* Sn3PbS2Se2, free-standing 2D crystal: HSE (remark: doubtful: it includes the strain energy of another functional's geometry) E_mix (reference: Sn2SSe and Pb2SSe sheets of the same type) 6.566 meV atom⁻¹
* trigonal cesium scandium double molybdate (CsScMo2O8) (space group #164): GGA-PBE V/N 21 Å3/atom
* Li4RhH4 (space group I4/m), (001) surface, 8.0 Å film: GGA-PBE electronic density of states near the Fermi level (within about 0.2 eV) 0.178 states/eV per atom
* hexagonal silver monochloride (AgCl) (space group #186), (10-10) surface plane, film 3.6 angstroms in thickness: GGA-PBEsol ionization energy 5.6 eV; vs experiment: AgCl (Fm-3m): ionisation energy 7.55 eV (UPS)
* trigonal Sc2InY3Al6N12 (space group #157): AM05 (remark: doubtful: it includes the strain energy of another functional's geometry) energy of mixing ΔE_mix (reference states: InYAl2N4 and ScYAl2N4, both in space group P3m1) 3.833 meV atom⁻¹
* 4H-CdI2 (space group P63mc), Te substituting for I (site 1 of 2), 1 in 16: PBE+D3 largest on-site spin moment 0.488 μ_B
* monoclinic BiSb3Se2Te4 (space group #6): GGA-PBE CBM effective mass 0.13 m_e
* trigonal GaBPAs (space group #156), neutral gallium interstitial (Ga_i), 36-atom supercell, referenced to the pure elements: r²SCAN formation enthalpy 2.5 eV
* orthorhombic PtSi (space group Pnma), (001) surface, 9.0 Å film: PW91 workfunction 4.7 eV; vs experiment: PtSi (Pnma): work function 5.4 eV (300 K)
* cubic gallium monophosphide: HSE06@PBE computed direct gap E_g,dir 2.403 eV; vs experiment: smallest direct gap 2.78 eV (E0 end point of the alloy series)
* HfTiSi4 (space group Amm2), (010) surface, 3.6 Å film: GGA-PBE workfunction 4.7 eV
* Nb2STe3, free-standing 2D crystal: WC computed band-gap energy 0.0 eV
* orthorhombic ZnSiN2 (space group Pna21): GGA-PBE cell parameter a 5.290 Å, unit-cell edge length b 6.312 Å, c lattice constant 5.077 Å, calculated density 4.760 g/cc, mean nearest-neighbor separation 1.831 Å, minimum distance between any two atoms 1.755 Å; vs experiment: a = 5.246, b = 6.28, c = 5.022 Å (powder XRD, on the paper's own axes)
* BeOs2Si, (110) film, about 8 Å thick (on the ordered crystal's own axes), with Ge for the outermost Be: GGA-PBEsol workfunction 4.9 eV
* trigonal Sc5GaN6 (space group #164), neutral missing scandium atom (v_Sc) (site 3 of 3), 48-atom supercell, referenced to the pure elements: GGA-PBEsol (remark: doubtful) formation enthalpy 9.9 eV
* cubic AuLiGa (space group #216), (110) surface plane, film 6.4 angstroms in thickness: r²SCAN E_surf 0.7 J/m^2
* beta-trisilicon tetranitride, (0001) surface plane, film 5.8 angstroms in thickness: r²SCAN ionization energy 6.4 eV
* cubic TiFe (space group #221): r²SCAN cell parameter a 2.939 Å, calculated density 6.783 g/cc, mean nearest-neighbor separation 2.545 Å, minimum distance between any two atoms 2.545 Å; vs experiment: a = 2.976 Å (bcc), density 6.5 g/cm³ (298 K, as-cast)
* tetragonal carborundum (SiC) (space group #119), boron-on-carbon substitution (B_C), doped at 1 in 16, biaxially strained by +1% in the (001) plane: LDA (remark: doubtful: it includes the strain energy of another functional's geometry) substitution energy E_sub 2.1 eV
* tetragonal InGa2P3 (space group #119), (100) surface plane, film 3.9 angstroms in thickness: GGA-PBEsol electron affinity (EA) 3.8 eV
* trigonal HgZnSe2 (space group #156): SevenNet-l3i5 (machine-learned potential) (remark: without LO-TO splitting) highest optical phonon frequency at Γ 186 cm-1
* hexagonal TaHfC2 (space group #187), neutral missing carbon atom (v_C) (next to 3 Hf and 2 Ta), 32-atom supercell: GGA-PBE mean outward displacement of first-shell atoms from the defect site 0.018 Å, largest displacement of a host atom 0.139 Å
* orthorhombic Zr2AlP (space group #31): GGA-PBEsol V/N 18 Å3/atom
* villiaumite (sodium fluoride), (001) surface plane, film 11.3 angstroms in thickness: HSE06@PBE electron affinity (EA) 0.8 eV